When Cu2ZnSn(S0.25Se0.75)4 (alloy, kesterite, I-4) is measured, the optical gap is 1.1 eV (film, solar cell absorber, S/(S+Se) ratio by EDS, external quantum efficiency). Calculations on Pb substituting for Sn (Pb_Sn) in Cu2 S1 Se3 Sn1 Zn1 (P1) (1/4 substitution) with HSE12 (remark: doubtful) yield a theoretical widest DOS gap near the Fermi level EF of 0.689 eV.
With r2SCAN+D3(BJ), we obtain for Ba2MgGe2O7 (P-421m) a theoretical widest DOS gap near the Fermi level EF of 4.417 eV and a theoretical highest occupied to lowest unoccupied eigenvalue gap of 4.417 eV.
Measurements on undoped I (Cmce) find a band gap of 1.3 eV. With r2SCAN+D3(BJ), we obtain for substitutional Se (Se_I) (site 2 of 2) in I (Cmcm) (1/32 substitution) a theoretical widest DOS gap near the Fermi level EF of 1.132 eV and a theoretical highest occupied to lowest unoccupied eigenvalue gap of 0.093 eV.
As measured, MgSe (F-43m) has a band gap of 4.05 eV (zinc blende, 300 K). With BEEF-vdW, we obtain for zinc-blende MgSe (F-43m) a theoretical widest DOS gap near the Fermi level EF of 2.668 eV and a theoretical highest occupied to lowest unoccupied eigenvalue gap of 2.668 eV.
With B3LYP, we obtain for Ge substituting for Sb (Ge_Sb) in F5 Rb2 Sb1 (Cmcm) (1/4 substitution) a theoretical widest DOS gap near the Fermi level EF of 2.631 eV, a theoretical highest occupied to lowest unoccupied eigenvalue gap of 2.631 eV, a total spin magnetic moment of the cell of 1 Bohr magnetons and a maximum local spin moment of 0.188 Bohr magnetons.
When Ca2CdAs2 (Cmc21) is measured, the band gap is 1.0 eV (UV/vis absorption). With rev-vdW-DF2, we obtain for Ca2CdAs2 (Cmc21) a theoretical widest DOS gap near the Fermi level EF of 0.831 eV and a theoretical highest occupied to lowest unoccupied eigenvalue gap of 0.831 eV.
With DFT-PBEsol, we obtain for a neutral Hg-on-Mg antisite defect (Hg_Mg) in Hg1 Mg1 Se2 (I-42d) (calculated in a cell of 32 atoms) a theoretical widest DOS gap near the Fermi level EF of 0.482 eV and a theoretical highest occupied to lowest unoccupied eigenvalue gap of 0.482 eV.
Calculations on Pb substituting for Tl (Pb_Tl) in F6 Fr2 Rh1 Tl1 (Fm-3m) (1/4 substitution) with DFT-HSE06 yield a theoretical widest DOS gap near the Fermi level EF of 2.498 eV, a theoretical highest occupied to lowest unoccupied eigenvalue gap of 0.000 eV, a total spin magnetic moment of the cell of 1 Bohr magnetons and a maximum local spin moment of 0.253 Bohr magnetons.
Calculations on N substituting for O (N_O) in Cl2 O1 Pd2 (I41/amd) (12.5% N doping) with DFT-PBEsol (remark: doubtful: the moment doesn't fit the electron count, so bands are partly filled on this k-mesh) yield a theoretical widest DOS gap near the Fermi level EF of 0.862 eV and a theoretical highest occupied to lowest unoccupied eigenvalue gap of 0.000 eV.
Calculations on Br3 Cs1 Pb1 (R-3c) with DFT (LDA) yield a theoretical widest DOS gap near the Fermi level EF of 1.736 eV and a theoretical highest occupied to lowest unoccupied eigenvalue gap of 1.736 eV.
With DFT-HSE06, we obtain for a neutral O vacancy (site 2 of 2) in BaO2 (Cmce) (24-atom cell) a theoretical widest DOS gap near the Fermi level EF of 4.340 eV and a theoretical highest occupied to lowest unoccupied eigenvalue gap of 4.340 eV.
Calculations on In6 N1 P5 (Pmm2) with DFT-HSE06 yield a theoretical widest DOS gap near the Fermi level EF of 0.364 eV and a theoretical highest occupied to lowest unoccupied eigenvalue gap of 0.364 eV.